First-principles data

* Pb2(PO4)I in P-1, pH: 5, window: concentration: a Pourbaix diagram (r2SCAN, with tabulated energies of ions and oxides) maximum Pourbaix decomposition energy at pH 5 from 0.6 to 1 V 0.04 eV atom⁻¹, maximum fraction of atoms other than O and H dissolved or released as gas at pH 5 between 0.6 and 1 V 100 %, PBR based on oxygen-containing solid products at the largest decomposition driving force (pH 5, 0.6 to 1 V) 0.0, log10 of its highest solubility in mol/kg at pH 5 from 0.6 to 1 V -2.7